formula & space group & case & theory & remark & result & observed \\
\hline
CaCu2InS4 & I-42m & - & vdW-DF-cx & - & lowest optical-branch frequency at the BZ center (negative for an imaginary mode) 90.36 cm-1 & - \\
PtCo₂NiGe₂ & Pmm2, orthorhombic & - & r2SCAN & - & DOS within ~0.4 eV of EF 0.582 states/eV per atom; spin polarization ratio near the Fermi energy -56.51 %; highest spin magnetic moment among all atomic sites 1.701 μ_B & - \\
Mg₂LiInS₄ & I-42m, tetragonal & - & MACE-MPA-0 (machine-learned potential) & - & lowest optical-branch frequency at the BZ center (negative for an imaginary mode) 104.2 cm-1 & - \\
BaAgO₂ & P4/mmm, tetragonal & - & PBEsol & - & DOS within ~0.4 eV of EF 0.222 states/eV per atom & - \\
In₂GaN₂As & P3m1, trigonal & - & HSE06 & - & volume per atom 18 Å³/atom & - \\
YGa₄N₅ & I4/m, tetragonal & at the lattice parameters of ScGa₄N₅ & HSE06 & - & computed Eg^dir 2.798 eV & - \\
In₂AlN₃ & P3m1, trigonal & -1.5% [0001] uniaxial strain & PBEsol & - & E(ε) − E(0) 2.690 meV per atom; uniaxial stress (tension positive) -3.969 GPa & - \\
Ga₂AlAs₃ & P3m1, trigonal & - & HSE06 & - & computed VBM–CBM gap 1.7 eV & - \\
SbAsO₄ & I4₁/a, tetragonal & - & LDA & - & computed Eg^dir 2.142 eV & - \\
BaRh₂As₂ & I4/mmm, tetragonal & at the lattice parameters of BaRh₂P₂ & r2SCAN & without LO-TO splitting & top zone-centre optical mode 280 cm-1 & - \\
Ta₂V₃Al & R-3m, rhombohedral & - & r²SCAN+D3(BJ) & - & DOS within ~0.4 eV of EF 1.002 states/eV per atom & - \\
CaTiCu₂Ge & I-4m2, tetragonal & - & HSE06 & - & DOS within ~0.2 eV of EF 0.309 states/eV per atom; G_Hill 39.83 GPa; Young's modulus (Voigt–Reuss–Hill average) 103.1 GPa; single-crystal elastic constant C11 126.9 GPa; single-crystal elastic constant C12 75.00 GPa; single-crystal elastic constant C13 57.85 GPa & - \\
Fr3Cs3H2Br4 & C2/m & - & PBEsol & - & formation energy from the elements -1.3 eV atom⁻¹ & - \\
pyrochlore Lu₂V₂O₇ & - & pressure: 6 GPa & HSE06 & - & highest spin magnetic moment among all atomic sites 0.871 μ_B & Lu2V2O7 (Fd-3m) at ambient pressure: ordered moment = 0.95 μB (powder, for V, 5 K, SQUID saturation moment per V) \\
Ba₄PBiO & I4mm, tetragonal & +0.75% shear deformation between [100] and [001] & HSEsol & - & computed Eg^dir 1.027 eV; E(ε) − E(0) 0.102 meV per atom; τ 0.128 GPa & - \\
Y2SSe2 & R-3m & - & rVV10 & - & lowest optical-branch frequency at the BZ center (negative for an imaginary mode) 53.65 cm-1 & - \\
CsIrSe₂ & R-3m, rhombohedral & at the lattice parameters of CsIrS₂ & PBEsol & - & computed VBM–CBM gap 1.0 eV & - \\
Rh₃CuIn₄ & P4/mmm, tetragonal & - & HSE06 & - & single-crystal elastic constant C33 185.7 GPa; single-crystal elastic constant C44 67.75 GPa; Poisson's ratio (Voigt–Reuss–Hill average) 0.332; longitudinal wave velocity of the polycrystalline aggregate 4.542 km s⁻¹; isotropic aggregate VS 2.278 km s⁻¹; Debye temperature (elastic) 298.9 K & - \\
chalcopyrite silver gallium disulfide & - & (001) plane strained biaxially by -1.5% & r2SCAN & - & lowest optical-branch frequency at the BZ center (negative for an imaginary mode) 33.98 cm-1; average electronic part of the relative permittivity 6.288; n_avg (long-wavelength limit, mean over directions) 2.508 & unstrained AgGaS2 (chalcopyrite, I-42d): electronic permittivity = 5.7, refractive index = 2.32 \\
K₃ZnF₆ & P-1, triclinic & (001) plane strained biaxially by -3% & r²SCAN+D3(BJ) & doubtful: a missing or small moment may come from starting with too little spin, or none & DOS within ~0.2 eV of EF 0.986 states/eV per atom & - \\
EuCuGe₃ & I4mm, tetragonal & - & HSE12s & - & DOS within ~0.2 eV of EF 0.199 states/eV per atom; spin polarization ratio near the Fermi energy 8.29 %; highest spin magnetic moment among all atomic sites 7.008 μ_B & - \\
SrZrO2S & P4mm & - & PBE0-1/3 & - & computed Eg^dir 6.110 eV & - \\
NaTlS & P3m1, trigonal & - & PET-OMat-S (machine-learned potential) & - & formation energy from the elements -0.7 eV atom⁻¹ & - \\
CsAuCuTe₂ & Cmme, orthorhombic & - & HSE06 & doubtful: it relaxed to a cell whose proportions differ from the given one's by over 8%; without LO-TO splitting & top zone-centre optical mode 194 cm-1 & - \\